First-principles data

* BaZn2Si2O7 (Cmcm): GGA-PBEsol threshold energy for strong absorption (10 per micrometer) 5.137 eV, reflectance at 589 nm 8.347 %, 589 nm refractive index 1.813, k (589 nm) 0.000, 193 nm refractive index 2.081, k (193 nm) 0.333
* SO₂ (P4₂/mbc, No. 135): r²SCAN+D3(BJ) threshold energy for strong absorption (10 per micrometer) 5.108 eV, reflectance at 589 nm 9.592 %, 589 nm refractive index 1.897, k (589 nm) 0.000, 193 nm refractive index 2.194, k (193 nm) 0.936 [measured: SO2 (Aea2): refractive index = 1.48 (film, at 670 nm, 85 K, two-angle laser interferometry)]
* HfAlLaO₅ (C2/c, No. 15): r²SCAN threshold energy for strong absorption (10 per micrometer) 5.410 eV, reflectance at 589 nm 11.23 %, 589 nm refractive index 2.008, k (589 nm) 0.000, 193 nm refractive index 2.507, k (193 nm) 0.681
* Ti₃Bi₄O₁₂ (I4/mmm, No. 139), P = 5 GPa: HSE (remark: doubtful: the result may have an error that comes from the set-up or the analysis) threshold energy for strong absorption (10 per micrometer) 4.752 eV, reflectance at 589 nm 18.83 %, 589 nm refractive index 2.533, 193 nm refractive index 3.030, k (193 nm) 1.927 [measured: Ti3Bi4O12 (phase not stated) at ambient pressure: refractive index = 2.6725 (at 589 nm)]
* Bi₂BaS₄ (Cmcm, No. 63): r²SCAN threshold energy for strong absorption (10 per micrometer) 2.243 eV, reflectance at 589 nm 36.75 %, 589 nm refractive index 4.052, 193 nm refractive index 1.379, k (193 nm) 1.456
* GeSe₂ (P4₁2₁2, No. 92): GGA-PBEsol threshold energy for strong absorption (10 per micrometer) 1.682 eV, reflectance at 589 nm 41.64 %, 589 nm refractive index 3.829, k (589 nm) 1.710, 193 nm refractive index 1.833, k (193 nm) 2.013 [measured: GeSe2 (phase not stated): refractive index = 2.83 (at 589 nm, middle principal value)]
* Ni2In-type SrF2 (P63/mmc), at 3 GPa: HSE threshold energy for strong absorption (10 per micrometer) 9.788 eV, reflectance at 589 nm 4.146 %, 589 nm refractive index 1.511, k (589 nm) 0.000, 193 nm refractive index 1.591, k (193 nm) 0.000 [measured: SrF2 (Fm-3m) at ambient pressure: refractive index = 1.44 (nominal over transparency range)]
* NaRbPo (P4/nmm, No. 129): r²SCAN threshold energy for strong absorption (10 per micrometer) 3.017 eV, reflectance at 589 nm 17.84 %, 589 nm refractive index 2.448, k (589 nm) 0.173, 193 nm refractive index 1.161, k (193 nm) 1.554
* AgCNTe (Pnnm, No. 58): HSE threshold energy for strong absorption (10 per micrometer) 3.244 eV, reflectance at 589 nm 11.89 %, 589 nm refractive index 2.052, k (589 nm) 0.000, 193 nm refractive index 1.651, k (193 nm) 1.192
* HgMg₂O₃ (P2/m, No. 10): rSCAN threshold energy for strong absorption (10 per micrometer) 2.572 eV, reflectance at 589 nm 18.23 %, 589 nm refractive index 2.452, k (589 nm) 0.277, 193 nm refractive index 1.601, k (193 nm) 0.854
* TiSHBr (R3m, No. 160), at the lattice parameters of TiSHCl: DSH threshold energy for strong absorption (10 per micrometer) 2.628 eV, reflectance at 589 nm 28.29 %, 589 nm refractive index 3.273, k (589 nm) 0.000, 193 nm refractive index 1.542, k (193 nm) 2.211
* Be2Zn2STe3 (Pmm2), at 1 GPa: TASK threshold energy for strong absorption (10 per micrometer) 3.960 eV, reflectance at 589 nm 19.12 %, 589 nm refractive index 2.554, k (589 nm) 0.000, 193 nm refractive index 2.851, k (193 nm) 2.544
* CaPO₃ (R3̄, No. 148): HLE17 threshold energy for strong absorption (10 per micrometer) 2.913 eV, reflectance at 589 nm 18.12 %, 589 nm refractive index 2.482, k (589 nm) 0.000, 193 nm refractive index 2.037, k (193 nm) 0.511
* Zn₄RhY (F4̄3m, No. 216): GGA-PBEsol threshold energy for strong absorption (10 per micrometer) 1.092 eV, reflectance at 589 nm 65.91 %, 589 nm refractive index 4.391, k (589 nm) 4.739, 193 nm refractive index 1.104, k (193 nm) 2.034
* HfSn2PtS8 (P3m1), +3.6% biaxial strain in the (0001) plane, other dimensions held: r²SCAN+rVV10 threshold energy for strong absorption (10 per micrometer) 1.966 eV, reflectance at 589 nm 33.04 %, 589 nm refractive index 3.518, k (589 nm) 0.776, 193 nm refractive index 2.195, k (193 nm) 1.696
* SnBa₃O₄ (Amm2, No. 38): HSE threshold energy for strong absorption (10 per micrometer) 3.557 eV, reflectance at 589 nm 13.26 %, 589 nm refractive index 2.146, k (589 nm) 0.000, 193 nm refractive index 2.000, k (193 nm) 0.707
* VAsO₅ (P4/nmm, No. 129), at the lattice parameters of VPO₅: HSE06+D3 threshold energy for strong absorption (10 per micrometer) 4.696 eV, reflectance at 589 nm 11.28 %, 589 nm refractive index 2.011, k (589 nm) 0.000, 193 nm refractive index 1.986, k (193 nm) 0.334
* Ga₂CuPSe₂ (I4̄m2, No. 119): r²SCAN threshold energy for strong absorption (10 per micrometer) 1.931 eV, reflectance at 589 nm 30.00 %, 589 nm refractive index 3.307, k (589 nm) 0.590, 193 nm refractive index 2.136, k (193 nm) 2.346
* Zn₂AgCu₃Si₂Te₈ (C2, No. 5), +1% (010) biaxial strain: TASK threshold energy for strong absorption (10 per micrometer) 1.841 eV, reflectance at 589 nm 28.57 %, 589 nm refractive index 3.101, k (589 nm) 0.740, 193 nm refractive index 2.137, k (193 nm) 1.989
* Zn₃CdO₄ (R3̄m, No. 166), -1% (0001) biaxial strain: GGA-PBEsol threshold energy for strong absorption (10 per micrometer) 2.537 eV, reflectance at 589 nm 21.16 %, 589 nm refractive index 2.663, k (589 nm) 0.305, 193 nm refractive index 2.207, k (193 nm) 0.831
* FeBa₂H₆ (Fm3̄m, No. 225): HSE threshold energy for strong absorption (10 per micrometer) 5.107 eV, reflectance at 589 nm 11.46 %, 589 nm refractive index 2.024, k (589 nm) 0.000, 193 nm refractive index 2.496, k (193 nm) 0.951
* SnCaO₃ (P4/mbm, No. 127): mBJ threshold energy for strong absorption (10 per micrometer) 5.465 eV, reflectance at 589 nm 8.373 %, 589 nm refractive index 1.814, k (589 nm) 0.000, 193 nm refractive index 2.159, k (193 nm) 0.259
* ZrRb₂ClBr₅ (I4mm, No. 107): r²SCAN threshold energy for strong absorption (10 per micrometer) 3.452 eV, reflectance at 589 nm 11.29 %, 589 nm refractive index 2.012, k (589 nm) 0.000, 193 nm refractive index 1.952, k (193 nm) 0.768
* GeSnO₃ (Pm3̄m, No. 221): r²SCAN threshold energy for strong absorption (10 per micrometer) 3.262 eV, reflectance at 589 nm 22.67 %, k (589 nm) 0.000, 193 nm refractive index 0.885, k (193 nm) 1.503
* Cu₂BeGeS₄ (I4̄, No. 82), -1.5% (001) biaxial strain, out-of-plane dimension fixed: r²SCAN threshold energy for strong absorption (10 per micrometer) 2.110 eV, reflectance at 589 nm 32.62 %, 589 nm refractive index 3.602, k (589 nm) 0.450, 193 nm refractive index 2.284, k (193 nm) 1.480
* ZrTiPd2Si2 (R3m), +1.6% biaxial strain in the (11-20) plane: HSE threshold energy for strong absorption (10 per micrometer) 1.946 eV, reflectance at 589 nm 50.57 %, 589 nm refractive index 5.660, k (589 nm) 1.204, 193 nm refractive index 2.050, k (193 nm) 2.170
* ZnPd₃O₆ (Cmmm, No. 65), -1.5% [010] uniaxial strain, lateral dimensions fixed: r²SCAN threshold energy for strong absorption (10 per micrometer) 1.537 eV, reflectance at 589 nm 44.88 %, 589 nm refractive index 4.129, k (589 nm) 1.912, 193 nm refractive index 1.514, k (193 nm) 1.570
* Sn2O3H2 (R-3): TM threshold energy for strong absorption (10 per micrometer) 3.620 eV, reflectance at 589 nm 11.79 %, 589 nm refractive index 2.046, k (589 nm) 0.000, 193 nm refractive index 1.933, k (193 nm) 0.750
* InSbSSe2 (P3m1), +1% uniaxial strain along [11-20]: HSE06+D3(BJ) threshold energy for strong absorption (10 per micrometer) 1.928 eV, reflectance at 589 nm 45.62 %, 589 nm refractive index 4.971, k (589 nm) 0.954, 193 nm refractive index 1.052, k (193 nm) 1.918
* CN₂OSe₂ (P2₁2₁2₁, No. 19): r²SCAN+D3(BJ) threshold energy for strong absorption (10 per micrometer) 1.814 eV, reflectance at 589 nm 33.16 %, 589 nm refractive index 2.875, k (589 nm) 1.480, 193 nm refractive index 1.725, k (193 nm) 0.562
* MoW₃O₁₂ (I4mm, No. 107), +2.4% [100] uniaxial strain, lateral dimensions fixed: GGA-PBEsol threshold energy for strong absorption (10 per micrometer) 1.845 eV, reflectance at 589 nm 22.46 %, 589 nm refractive index 2.692, 193 nm refractive index 1.484, k (193 nm) 0.766
* ZnO (P3m1, No. 156), under uniaxial strain of -2.4% in the [112̄0] direction: GGA-PBEsol threshold energy for strong absorption (10 per micrometer) 2.526 eV, reflectance at 589 nm 13.99 %, 589 nm refractive index 2.097, k (589 nm) 0.402, 193 nm refractive index 2.077, k (193 nm) 0.614 [measured: unstrained ZnO (hexagonal, P63mc): refractive index = 2.02 (anisotropic)]